DFT results

vdW-DF-C09 gives V2Se5 in Pmmn a mean atomic volume of 27.1 Å³ per atom.

PBEsol gives Ti10Mn8FeMo in I4/mmm a mean atomic volume of 12.9 Å³ per atom.

SevenNet-0 (machine-learned potential) predicts that Sc2YAlO6 in R-3 has a mean atomic volume of 12.1 Å³ per atom.

SevenNet-0+D3(BJ) (machine-learned potential) gives Ca3AsClBr2 in P4/mmm a mean atomic volume of 28.2 Å³ per atom.

SevenNet-l3i5 (machine-learned potential) predicts that LaIrNbO6 in P-31c has a mean atomic volume of 14.2 Å³ per atom.

r2SCAN predicts that tetragonal PbTiBa2O6 in P4/mmm has a mean atomic volume of 14.2 Å³ per atom.

PET-OMAD-S (machine-learned potential) gives Pd3Te8 in R-3 (+1.6% uniaxial strain along [0001]) a mean atomic volume of 24.7 Å³ per atom.

r2SCAN+D3(BJ) predicts that Zr4N4BrClI2 in C2 has a mean atomic volume of 23.1 Å³ per atom.

r2SCAN predicts that monoclinic GaSc3In2N6 in Pm has a mean atomic volume of 11.6 Å³ per atom.

TM predicts that tetragonal Au2Ta3 in I4/mmm has a mean atomic volume of 17.4 Å³ per atom.

Measurements on C4H10NO5Re (Pca21) find a volume of 9.40 Å³/atom (100 K, diffraction). rVV10 predicts that orthorhombic C4H10NO5Re in Pca21 has a mean atomic volume of 9.3 Å³ per atom.

HSE06 gives Co5Ga4Al in P4/mmm (-1.5% uniaxial strain along [110]) a mean atomic volume of 11.3 Å³ per atom.

PET-OMat-S (machine-learned potential) gives monoclinic Ni6Co3Cu5 in Cm a mean atomic volume of 11.2 Å³ per atom.

PBEsol predicts that MoRuIrO6 in P3m1 has a mean atomic volume of 9.5 Å³ per atom.

BLYP predicts that monoclinic Cd2AgCu3Si2Se8 in C2 has a mean atomic volume of 25.4 Å³ per atom.

r2SCAN gives monoclinic ordered In0.125Al0.875As0.875P0.125 in Cm a mean atomic volume of 23.2 Å³ per atom.

r2SCAN predicts that Cd4GeSiO8 in P2/m has a mean atomic volume of 11.2 Å³ per atom.

r2SCAN+D3(BJ) predicts that triclinic ordered Ta0.5Nb0.5S2 in P1 has a mean atomic volume of 19.4 Å³ per atom.

In the lab, C7H8N4S (P21) shows a volume of 10.49 Å³/atom (296 K, diffraction). rVV10 gives monoclinic C7H8N4S in P21 (remark: doubtful: the cell isn't fully relaxed) a mean atomic volume of 10.0 Å³ per atom.

PBEsol predicts that tetragonal Fe3Ta2La in P4/mmm (FM) has a mean atomic volume of 15.6 Å³ per atom.

SevenNet-l3i5 (machine-learned potential) predicts that monoclinic SnAsSe2 in P21/m has a mean atomic volume of 27.3 Å³ per atom.

PET-OMAD-S (machine-learned potential) gives Ir2Cu3Al3 in P3m1 (+1.5% biaxial strain in the (0001) plane) a mean atomic volume of 14.4 Å³ per atom.

r2SCAN gives orthorhombic Al6NiRuTi4 in Imm2 a mean atomic volume of 14.9 Å³ per atom.

r2SCAN+D3(BJ)-ATM predicts that triclinic C20Br14N4 in P-1 (at 3 gigapascals) has a mean atomic volume of 16.7 Å³ per atom.